compound & symmetry & case & theory & remark & largest spin moment on one atom [μB] & lab value \\
\hline
RbCoVO4 & Pna21 & - & PBE+U & - & 2.650 & - \\
MnCl2 & C2/m & +2.25% shear strain between [100] and [010] & DFT-HSE06 & - & 4.551 & - \\
Cl2 Cr1 Ga1 S2 & - & free-standing 2D crystal, with the lattice vectors of CrGaS$_{2}$Br$_{2}$ & PBEsol+U & - & 3.229 & - \\
RbAgCoO2 & Cccm & - & DFT-r2SCAN & - & 2.520 & - \\
EuPtSb & Pnma & - & PBE+U & - & 6.710 & - \\
Cr2 Cu3 Li8 O10 & P1, #1 & - & DFT-r2SCAN & - & 2.840 & - \\
Al3 Cr1 Lu2 & P6$_{3}$/mmc, #194 & - & DFT-PBE & - & 2.710 & - \\
Gd2 O3 & P$\bar{3}$m1, #164 & with the lattice vectors of La$_{2}$O$_{3}$ & DFT-r2SCAN & - & 6.759 & - \\
C1 Fe9 Ga4 La1 & I4/mcm, #140 & - & DFT-PBE & - & 2.230 & - \\
cubic CrLaO3 & - & - & WC & not the ground state & 2.200 & CrLaO3 (Pnma): ordered moment = 2.49 μB (powder, for Cr, neutron diffraction) \\
RbMnTa2O7 & Pmc21 & - & DFT-r2SCAN & - & 3.910 & - \\
NaCrSe2 & R-3m & - & revPBE & - & 2.846 & ordered moment = 2.3 μB (for Cr, neutron diffraction) \\
Mn2 O5 Sr2 & Pbam, #55 & biaxially strained by +1.5% in the (010) plane & PBEsol+U & not the ground state & 3.822 & unstrained Mn2 O5 Sr2 (Pbam): ordered moment = 3.44 μB (for Mn, 20 K, neutron powder diffraction) \\
Mn2 O6 Ti1 Zr1 & R3, #146 & biaxially strained by +1.2% in the (0001) plane & RPBE & not the ground state & 4.354 & - \\
Mo1 Re1 S8 Ti2 & P3m1, #156 & - & PBE+D3(BJ) & - & 0.312 & - \\
Sr2NiOsO6 & I4/m & - & PBE+U & - & 1.820 & - \\
Ca2 Cr2 Ge1 O7 & P$\bar{4}$2$_{1}$m, #113 & - & DFT-r2SCAN & - & 2.740 & - \\
Al1 Cr4 Cu1 S8 & F$\bar{4}$3m, #216 & - & TASK & - & 3.068 & ordered moment = 2.2 μB (for Cr, 2 K, powder neutron diffraction) \\
Na3 Ni1 O4 Pd1 & Cmcm, #63 & - & PBE+U & - & 1.060 & - \\
K2 O4 Rb1 V1 & P$\bar{1}$, #2 & - & DFT-r2SCAN & - & 0.000 & - \\
hcp Ni & - & AFM, alternating (11$\bar{2}$0) planes & vdW-DF-cx & - & 0.000 & Ni (Fm-3m): ordered moment = 0.6 μB (for Ni, reduced to saturation at 0 K) \\
F7 K2 Ni2 Rb1 & I4/mmm, #139 & - & DFT-r2SCAN & - & 1.730 & - \\
Mn5 Ni1 P4 & Cmc2$_{1}$, #36 & - & DFT-PBE & - & 2.310 & - \\
Li1 O6 Sr3 V1 & R$\bar{3}$c, #167 & - & PBE+U & - & 0.000 & - \\